Computed values

Within revPBE, Al2 Ga2 N3 P1 in Cm ([010] axis strained uniaxially by +3.6%) is found to have a calculated band gap of 0.20 eV. Pb1 Sb2 Si1 in R3m was studied in PET-OMAD-S (machine-learned potential) (remark: doubtful: it includes the strain energy of another functional's geometry), where its energy of formation equals 0.26 eV/atom. Within PET-OMat-S+D3(BJ) (machine-learned potential), In3 Sb3 Se1 Te8 in Cm (ε_biax = -1.6% in the (001) plane) is found to have a volume of 29.7 Å³/atom. trigonal Te was studied in PBEsol (remark: doubtful), where its elastic constant C44 equals 45.60 GPa, its Poisson's ratio (Hill average) equals 0.235, its longitudinal speed of sound in a polycrystal equals 3.205 km/s, its transverse speed of sound in a polycrystal equals 1.885 km/s and its elastic Debye temperature equals 195.9 K. In the lab, Te (P3121) shows a C44 of 32.7 GPa (trigonal, single crystal, 298 K), a Poisson's ratio of 0.33 (hexagonal), a longitudinal speed of sound of 2610 m/s, a transverse speed of sound of 1.41 km/s (polycrystal, 98% dense, ultrasonic pulse-echo) and a Debye temperature of 153 K (low-temperature value). zinc-blende InAs in F-43m (ε_biax = +2% in the (001) plane) was studied in revPBE (remark: without LO-TO splitting), where its top optical phonon equals 190 cm-1. In experiments on unstrained InAs (F-43m), the highest zone-centre phonon is 217 cm⁻¹ (at room temperature, by Raman scattering). Mg2 Se2 Te3 Zn3 in R3m was studied in PBEsol, where its hole mass (harmonic mean over directions) equals 0.287 m_e. alpha-Co was studied in PBEsol, where its density of states within about 0.2 eV of the Fermi level equals 0.883 states/eV per atom, its spin polarisation near the Fermi level equals -63.94 % and its largest spin moment on one atom equals 1.657 μB. In the lab, it shows an ordered moment of 1.72 μB (for Co, 0 K, neutron diffraction). Within PBEsol, B20 RuGe (ε_biax = -1.5% in the (001) plane) is found to have a volume of 13.9 Å³/atom. Al5 In1 N3 P3 in P3m1 was studied in RPBE+D3, where its density of states within about 0.4 eV of the Fermi level equals 0.073 states/eV per atom. Within PBE, Al2 Au2 K1 Sr1 in Cm is found to have a mean distance from the Sr site to its 16 nearest neighbours of 3.570 Å. Within r2SCAN, Fe2 Mo1 O10 Sr5 in I4/mmm is found to have a net moment of 0.57 μB/atom. Within PET-MAD-S 1.6 (machine-learned potential), Ba1 Li1 P1 in P-6m2 (in the LiBaAs lattice) (remark: without LO-TO splitting) is found to have a top optical phonon of 323 cm-1. La2 Sc1 Ti1 in Pmm2 was studied in LDA (remark: doubtful), where its density of states within about 0.2 eV of the Fermi level equals 1.528 states/eV per atom. ordered CuS0.5Se0.5 in P3m1 was studied in PBE, where its volume equals 19.3 Å³/atom. Within LDA, ordered BaTe0.25Se0.75 in Pm-3m is found to have an energy of formation of -2.14 eV/atom. Within PBEsol, Hf1 O9 Sr3 Ti2 in Cmmm (ε_biax = +1% in the (001) plane) is found to have a mean electron mass of 0.64 m_e. Within MACE-MPA-0 (machine-learned potential), Co1 Rh1 in Imma is found to have a volume of 12.9 Å³/atom. ordered GaP0.25As0.75 in Pmm2 was studied in PBE, where its energy of formation equals -0.36 eV/atom. AuAg3 in Cmmm (+1.2% shear strain between [010] and [100]) was studied in EAM (force field), where its energy relative to the unstrained cell equals 0.379 meV/atom and its shear stress equals 0.602 GPa. Within PBEsol, scheelite LuVO4 is found to have a calculated band gap of 2.50 eV. In the lab, LuVO4 (I41/amd) shows a band gap of 3.79 eV (normal-incidence reflectance maximum). Within LDA, B2 NiMn in Pm-3m (-2% biaxial strain in the (001) plane) is found to have a density of states within about 0.2 eV of the Fermi level of 0.668 states/eV per atom, a mean Fermi velocity of 3.892 10⁵ m/s, a spin polarisation near the Fermi level of -55.36 %, a largest spin moment on one atom of 3.578 μB and a mean in-plane stress, positive in tension of -0.044 GPa. Within PBE, As2 Nb3 V3 in R32 (uniaxially strained by +1.6% along [11-20], zero transverse strain) is found to have a mean distance to the nearest neighbour of 2.549 Å, a shortest distance from As to its first shell of neighbours of 2.726 Å and a longest distance from As to its first shell of neighbours of 2.830 Å. SnGeSc2Sb2S8 in C222 was studied in HSEsol (remark: doubtful: the step to a band edge, which was taken from another method's bands, may not hold here), where its calculated band gap equals 0.43 eV. InGaPAs in Pmm2 was studied in PET-OMat-S (machine-learned potential), where its bulk modulus equals 59 GPa.